First-principles data

BiSbS₃ (R3m, no. 160)
functional: DFT-LDA
G_H: 32.22 GPa
VRH Young's modulus: 79.84 GPa
c11: 111.8 GPa
c12: 31.27 GPa
c13: 32.86 GPa
c33: 60.19 GPa

B1 AlN
functional: GGA-PBE
G_H: 220.3 GPa
VRH Young's modulus: 509.5 GPa
E − E_WZ: 160.0 meV per atom
Poisson's ratio ν_H in the Hill approximation: 0.156
longitudinal sound velocity v_l (polycrystalline): 11.55 km s⁻¹
observed: AlN (P63mc): shear modulus = 130 GPa (polycrystal, ultrasonic), Young's modulus = 308 GPa (ceramic, 298 K, dense), Poisson's ratio = 0.24 (ceramic), longitudinal speed of sound = 10.4 km/s

In₂Ga₃SbAs₄ (R3m, no. 160)
functional: PET-MAD-S 1.6 (machine-learned potential)
G_H: 30.22 GPa
VRH Young's modulus: 76.71 GPa
c11: 96.11 GPa
c12: 33.86 GPa
c13: 30.52 GPa
c33: 117.4 GPa

Au₅Zn (R32, no. 155)
functional: PET-OMat-S (machine-learned potential)
G_H: 17.33 GPa
VRH Young's modulus: 49.68 GPa
c11: 145.7 GPa
c12: 122.5 GPa
c13: 103.4 GPa
c33: 169.6 GPa

Cu3MnSb2 (P4mm)
functional: MACE-MPA-0 (machine-learned potential)
G_H: 25.82 GPa
VRH Young's modulus: 68.99 GPa
c11: 102.8 GPa
c12: 37.96 GPa
c13: 60.59 GPa
c33: 116.2 GPa

Cd₂SSe (P3m1, no. 156)
functional: PET-MAD-S 1.6 (machine-learned potential)
G_H: 15.19 GPa
VRH Young's modulus: 41.69 GPa
c11: 76.16 GPa
c12: 46.80 GPa
c13: 39.46 GPa
c33: 84.24 GPa

ScInAl₂N₄ (P4/mmm, no. 123)
functional: PET-OMat-S (machine-learned potential)
G_H: 136.9 GPa
VRH Young's modulus: 335.5 GPa
c11: 418.2 GPa
c12: 50.53 GPa
c13: 143.9 GPa
c33: 323.0 GPa

B2 YRh (Pm-3m, no. 221)
functional: GGA-PBEsol
G_H: 37.36 GPa
VRH Young's modulus: 101.7 GPa
c11: 166.2 GPa
c12: 100.2 GPa
c44: 40.60 GPa
Poisson's ratio ν_H in the Hill approximation: 0.361

IrNi3 (R-3m)
functional: SevenNet-0 (machine-learned potential)
G_H: 75.31 GPa
VRH Young's modulus: 205.1 GPa
c11: 391.3 GPa
c12: 211.7 GPa
c13: 147.3 GPa
c33: 432.6 GPa

Fe₂CoPt (Cmcm, no. 63)
functional: EAM (force field)
G_H: 82.90 GPa
VRH Young's modulus: 223.1 GPa

GaAlSb₂ (R3m, no. 160)
functional: SevenNet-0 (machine-learned potential)
G_H: 16.83 GPa
VRH Young's modulus: 44.91 GPa
c11: 68.96 GPa
c12: 34.45 GPa
c13: 32.27 GPa
c33: 71.13 GPa

Ga₃PAs₂ (Imm2, no. 44)
functional: PET-OMat-S (machine-learned potential)
G_H: 41.07 GPa
VRH Young's modulus: 101.4 GPa
Poisson's ratio ν_H in the Hill approximation: 0.235
empirical Vickers hardness estimate: 6.201 GPa
longitudinal sound velocity v_l (polycrystalline): 5.003 km s⁻¹
polycrystalline transverse sound velocity: 2.944 km s⁻¹

Li6HgCl8 (Fm-3m)
functional: GGA-PBE
G_H: 14.84 GPa
VRH Young's modulus: 37.47 GPa
c11: 39.44 GPa
c12: 19.77 GPa
c44: 19.54 GPa

La₄Hf₃O₁₂ (R-3, no. 148)
functional: MACE-MPA-0 (machine-learned potential)
G_H: 72.62 GPa
VRH Young's modulus: 186.9 GPa
c11: 289.9 GPa
c12: 133.3 GPa
c13: 92.24 GPa
c33: 168.7 GPa

TaSiC₂ (P3m1, no. 156)
functional: PET-OMAD-S (machine-learned potential)
G_H: 88.35 GPa
VRH Young's modulus: 232.4 GPa
c11: 361.6 GPa
c12: 119.8 GPa
c13: 127.0 GPa
c33: 421.8 GPa

GaAlNP (P3m1, no. 156)
functional: SevenNet-l3i5 (machine-learned potential)
G_H: 30.08 GPa
VRH Young's modulus: 80.99 GPa
c11: 122.3 GPa
c12: 66.70 GPa
c13: 61.20 GPa
c33: 175.0 GPa

zincblende SiC
functional: GGA-PBE
G_H: 186.9 GPa
VRH Young's modulus: 433.6 GPa
total energy with respect to the P3m1 structure: -0.39 meV per atom
Poisson's ratio ν_H in the Hill approximation: 0.160
empirical Vickers hardness estimate: 28.23 GPa
observed: shear modulus = 192 GPa (zinc blende (3C, beta), quoted earlier experiment), Young's modulus = 450 GPa (polycrystal, CVD, average of commercial grades), Poisson's ratio = 0.17 (β), microindentation hardness = 25.5 GPa (β)

La2CoFeO6 (Fm-3m)
functional: PET-OMat-S (machine-learned potential)
G_H: 95.19 GPa
VRH Young's modulus: 241.3 GPa
c11: 322.5 GPa
c12: 98.25 GPa
c44: 85.32 GPa
Poisson's ratio ν_H in the Hill approximation: 0.268

ScAlO₃ (Pm-3m, no. 221)
functional: rigid-ion Morse (force field)
G_H: 109.8 GPa
VRH Young's modulus: 275.3 GPa
total energy with respect to the R-3c structure: 346.0 meV per atom
Poisson's ratio ν_H in the Hill approximation: 0.253
longitudinal sound velocity v_l (polycrystalline): 9.116 km s⁻¹
polycrystalline transverse sound velocity: 5.240 km s⁻¹
observed: ScAlO3 (Pnma): transverse speed of sound = 4.86 km/s (polycrystal, bulk density 4.15 g/cm3); ScAlO3 (perovskite, Pnma): shear modulus = 140 GPa (isotropic aggregate), longitudinal speed of sound = 10.08 km/s (isotropic aggregate value)

Ge₅Si₉ (Cm, no. 8)
functional: PET-MAD-S 1.6 (machine-learned potential)
G_H: 50.27 GPa
VRH Young's modulus: 125.0 GPa
Poisson's ratio ν_H in the Hill approximation: 0.244
empirical Vickers hardness estimate: 7.590 GPa
longitudinal sound velocity v_l (polycrystalline): 6.532 km s⁻¹
polycrystalline transverse sound velocity: 3.803 km s⁻¹

Al4PAs2Sb (P3m1)
functional: r²SCAN
G_H: 41.24 GPa
VRH Young's modulus: 103.9 GPa
c11: 131.9 GPa
c12: 46.88 GPa
c13: 33.56 GPa

TaTiMo₂ (Cmm2, no. 35)
functional: MACE-MPA-0 (machine-learned potential)
G_H: 66.78 GPa
VRH Young's modulus: 180.4 GPa
Poisson's ratio ν_H in the Hill approximation: 0.350
longitudinal sound velocity v_l (polycrystalline): 5.247 km s⁻¹
polycrystalline transverse sound velocity: 2.518 km s⁻¹
Debye temperature (elastic): 330.5 K

SnSi3O8 (Immm)
functional: SevenNet-l3i5 (machine-learned potential)
G_H: 136.1 GPa
VRH Young's modulus: 340.8 GPa

TiSi₄C₅ (R3m, no. 160)
functional: PET-MAD-S 1.6 (machine-learned potential)
G_H: 135.8 GPa
VRH Young's modulus: 331.5 GPa
c11: 424.3 GPa
c12: 105.6 GPa
c13: 62.97 GPa
c33: 463.7 GPa